Crystal  Symmetry  System  Method  Remark  Bulk modulus B [GPa]  lab value
AlKTe<sub>2</sub>  I4/mcm, no. 140  -  HSE06  -  19  -
GaLiZn<sub>2</sub>Se<sub>4</sub>  Amm2, no. 38  -  MACE-MPA-0 (machine-learned potential)  -  40  -
ScFeBC  P4/nmm  -  MACE-MPA-0 (machine-learned potential)  -  127  -
Zn<sub>3</sub>Hg<sub>3</sub>Se<sub>4</sub>Te<sub>2</sub>  Cm, no. 8  -  PET-MAD-S 1.6+D3(BJ) (machine-learned potential)  -  51  -
Ga<sub>3</sub>Ra<sub>2</sub>BaSi<sub>3</sub>H<sub>3</sub>  R3, no. 146  fixed BaRa<sub>2</sub>Al<sub>3</sub>Si<sub>3</sub>H<sub>3</sub> cell  PBEsol  -  46  -
AuSn  R-3m, no. 166  -  PBEsol  -  71  -
Co<sub>2</sub>PtNb  Amm2, no. 38  -  PET-OMat-S (machine-learned potential)  -  222  -
CdWN2  P63/mmc  -  r²SCAN  -  220  -
ytterbium orthovanadate (YbVO<sub>4</sub>)  I4<sub>1</sub>/amd, no. 141  -  PBEsol  -  153  bulk modulus = 141 GPa (powder, high-pressure X-ray diffraction in methanol-ethanol)
ZnRu<sub>2</sub>Mn  Fm-3m, no. 225  -  PBEsol  not the ground state  236  -
Lu<sub>4</sub>GeAsSe<sub>2</sub>  P2/m, no. 10  -  PET-OMat-S (machine-learned potential)  -  76  -
RbNaSc2S4  P-6m2  -  PET-MAD-S 1.6+D3(BJ) (machine-learned potential)  -  55  -
AlSc<sub>2</sub>CSn  P4/mmm, no. 123  -  PET-OMAD-S (machine-learned potential)  -  104  -
HgSc2Zr  P4/mmm  -  SevenNet-l3i5 (machine-learned potential)  -  55  -
C<sub>4</sub>H<sub>3</sub>OsO<sub>4</sub>P  Cc, no. 9  -  rVV10  -  12  -
Al<sub>3</sub>CrZr<sub>3</sub>Si<sub>2</sub>  P-62m, no. 189  -  r²SCAN  -  129  -
Rb3TaSeTe3  R3m  -  PET-OMat-S (machine-learned potential)  -  11  -
Al<sub>3</sub>Ga<sub>4</sub>P<sub>2</sub>As<sub>5</sub>  Imm2, no. 44  -  PET-MAD-S 1.6 (machine-learned potential)  -  69  -
B1 indium(III) antimonide  -  at 1 GPa  LDA  -  67  InSb (F-43m) at ambient pressure: bulk modulus = 46.7 GPa
NiCu  Pmma, no. 51  fixed CuPt cell  r²SCAN  -  51  -
InHBr2  I4/mcm  -  PBEsol  -  17  -
BiLuO<sub>3</sub>  R3c, no. 161  -  r²SCAN  -  59  -
Sn<sub>2</sub>AlCo<sub>2</sub>  P-3m1, no. 164  -  MACE-MPA-0 (machine-learned potential)  -  131  -
YRh2GaGe  P4/nmm  on the lattice of YRh2GaSi  MACE-MPA-0 (machine-learned potential)  -  149  -